Computed values

formula  space group  case  theory  calculated smallest direct gap [eV]  experiment
LiH  Fm-3m  -  HSE06  4.000  -
ordered Zr$_{0.5}$Ti$_{0.5}$O$_{2}$  I$\bar{4}$m2, tetragonal  -  HSEsol  4.029  Zr0.5Ti0.5O2 (alloy, Pbcn): band gap = 3.65 eV (diffuse reflectance at room temperature)
S$_{4}$SnZr  P2/m, monoclinic  two-dimensional structure, 1L  HSE06  1.799  -
ordered Hf$_{0.5}$Zr$_{0.5}$O$_{2}$  Pc, monoclinic  (010) face, 5.2-Å-thick slab  HSE06@PBE  5.818  -
BiS$_{3}$Sb  C2/m, monoclinic  two-dimensional structure, 2L  PBE+D3(BJ)  0.839  -
hexagonal GaP  -  (11$\bar{2}$0) face, 5.7-Å-thick slab  HSE06@PBE  2.225  GaP (P63mc): band gap = 2.19 eV (nanostructure, film, 10 K, photoluminescence excitation)
BiSbSnTe$_{4}$  C2/m, monoclinic  two-dimensional structure, 2L  rVV10  0.388  -
SeZn  -  (110) face, 12.0-Å-thick slab  PBE0@PBE  3.463  bulk SeZn (F-43m): band gap = 2.67 eV (300 K, direct)
α-O$_{5}$V$_{2}$  -  (010) face, 5.8-Å-thick slab  HSE06  3.292  bulk O5V2 (Pmmn): smallest direct gap = 2.3 eV (powder, diffuse reflectance)
K$_{2}$S$_{3}$  Cmc2$_{1}$, orthorhombic  (100) face, 3.6-Å-thick slab  PBE0@PBE  3.652  -
S$_{4}$SnTi  -  thin (110)-oriented layer, slab thickness of about 8 Å, indexed in the ordered cell, S atoms nearest the surface replaced with Se  r2SCAN  0.794  -
BeS$_{2}$Zn  R3m, rhombohedral  (11$\bar{2}$0) face, 9.0-Å-thick slab  HSE06  4.173  -